Calculations on anti-ReO3-type sodium nitride with HISS yield a volume of 25.7 Å³/atom. Experimentally, it has a volume of 26.37 Å³/atom (293 K, diffraction). With GGA-PBEsol, we obtain for Au2InAlS2Se2 in C2 (-1% biaxial strain in the (010) plane) a lowest optical phonon at the zone centre (negative if imaginary) of 15.47 cm⁻¹, a mean electronic relative permittivity of 8.546 and a long-wavelength refractive index (mean over directions) of 2.923. Calculations on rhombohedral Ba3Sc4O9 in R-3 with r²SCAN (remark: doubtful: the cell's symmetry or starting geometry may have kept it from a lower structure) yield a static permittivity of 26.1. Calculations on monoclinic La6N4SO in C2/m with r²SCAN yield a volume of 19.5 Å³/atom. Calculations on AgInSe2 in R-3m (+0.75% uniaxial strain along [1-100]) with r²SCAN+rVV10 yield a density of states within about 0.2 eV of the Fermi level of 0.222 states/eV per atom, a mean Fermi velocity of 3.621 10⁵ m/s, an energy relative to the unstrained cell of 0.287 meV/atom and a uniaxial stress, positive in tension of 0.586 GPa. With r²SCAN+D3(BJ), we obtain for AlTe in R-3m a long-wavelength refractive index (mean over directions) of 2.653 and a birefringence (extraordinary less ordinary index) of -0.331. With HSE06, we obtain for monoclinic In2Ga2AsSb2P in Pm (remark: doubtful: the gap is so narrow that the bands may be inverted) a mean electron mass of 0.04 m_e. With sX-LDA, we obtain for NiAs-type barium oxide in P63/mmc (-3% biaxial strain in the (11-20) plane) a calculated smallest direct gap of 3.482 eV, an energy relative to the unstrained cell of 17.17 meV/atom and a mean in-plane stress, positive in tension of -4.427 GPa. In the lab, unstrained BaO (NaCl type, Fm-3m) shows a smallest direct gap of 3.98 eV (single crystal, 2 K, direct gap at X point).